DFT results

RuNiAl₂ (P4mm, no. 99) | TPSS | V/N: 13 Å³ per atom
L12 NbZn₃ | DFT (r2SCAN) | V/N: 15 Å³ per atom [measured: volume 15.22 Å³/atom (diffraction)]